DFT results

Task: estimate the rev-vdW-DF2 result for SiSbI (P3m1).
Answer: atomic volume 29 Å³/atom

Q: What does GGA-PBEsol give for InLiS (indium lithium sulfide) (C2/m)?
A: The atomic volume is 25 Å³/atom.

Task: estimate the GGA-PBEsol result for HfGeO₄ (Pmn2₁) (+0.8% biaxial strain parallel to (001)).
Answer: atomic volume 18 Å³/atom
When unstrained HfGeO4 (I41/a) is measured, the volume is 10.34 Å³/atom (diffraction).

Task: estimate the GGA-PBE result for MgBiSbSe4 (C2/m).
Answer: atomic volume 28 Å³/atom

Task: estimate the GGA-PBE result for GeSiO4 (C2).
Answer: atomic volume 16 Å³/atom

Q: What does GGA-PBE give for zinc blende ScN?
A: The atomic volume is 15 Å³/atom.
In experiments on ScN (Fm-3m), the volume is 10.94 Å³/atom (diffraction).

Task: estimate the DFT-LDA result for NaSn₃ intermetallic (Pm3̄m) (uniaxially strained by +2.4% along [001]).
Answer: atomic volume 25 Å³/atom

Q: What does GGA-PBEsol give for MnSO4 (Cmcm) (spins alternating (001) planes)?
A: The atomic volume is 12 Å³/atom.
In experiments on MnSO4 (Cmcm), the volume is 12.09 Å³/atom (diffraction).

Task: estimate the GGA-PBE result for NaLaO₂ (sodium lanthanum oxide) (I4₁/amd).
Answer: atomic volume 17 Å³/atom

Task: estimate the MACE-MPA-0 (machine-learned potential) result for TaTi₃ intermetallic (Fm3̄m).
Answer: atomic volume 17 Å³/atom

Task: estimate the WC result for face-centered cubic Ta.
Answer: atomic volume 18 Å³/atom
In experiments on Ta (P-421m), the volume is 18.44 Å³/atom (295 K, diffraction).

Q: What does r²SCAN+rVV10 give for t-Se (+0.5% biaxial strain parallel to (0001))?
A: The atomic volume is 27 Å³/atom.
Experimentally, unstrained Se (P3221) has a volume of 27.10 Å³/atom (diffraction).

Q: What does MACE-MPA-0 (machine-learned potential) give for Hf2ZrC3 (C2/m)?
A: The atomic volume is 13 Å³/atom.

Task: estimate the GFN1-xTB (tight binding) result for 2H-WS₂ (P6₃/mmc) (remark: doubtful: it relaxed to a cell whose proportions differ from the given one's by over 8%).
Answer: atomic volume 17 Å³/atom
In the lab, it shows a volume of 17.68 Å³/atom (diffraction).

Q: What does PET-MAD-S 1.6 (machine-learned potential) give for Nb₃WO₈ (niobium tungsten oxide) (Cmmm)?
A: The atomic volume is 12 Å³/atom.

Q: What does GGA-PBE give for Ruddlesden-Popper Sr2SnO4 (I4/mmm) (+1.5% biaxial strain in the (001) plane)?
A: The atomic volume is 16 Å³/atom.